Computed values

Within PET-OMat corrected by r²SCAN, by classical dynamics, Bi4Sm2O9 (space group P21212) (element: O, temperature: 1200, vacancies: 2) is found to have a log10 of O's tracer diffusion coefficient (or its upper limit) at 1200 K with 2% of its sites empty, in dynamics under a potential corrected by DFT of -5.27 cm²/s, a log ionic conductivity of O (or its upper limit) at 1200 K with 2% of its sites empty of 0.20 log₁₀ of S/cm and an activation energy of O's diffusion with 2% of its sites empty, in dynamics under a potential corrected by DFT of 0.49 eV. Within DFT (r2SCAN), NdCoAl2 (space group Cmcm) is found to have a density of 5.69 g/cm³, an energy above competing phases of 65 meV/atom and a states at Fermi level of 0.89 per eV per atom. NdSF (space group P4/nmm) was studied in DFT (r2SCAN), where its volume equals 18.0 Å³ per atom. Measurements on it find a volume of 17.76 Å³/atom (diffraction). SnCdSm (space group Pnma) was studied in DFT (r2SCAN), where its volume equals 25.9 Å³ per atom.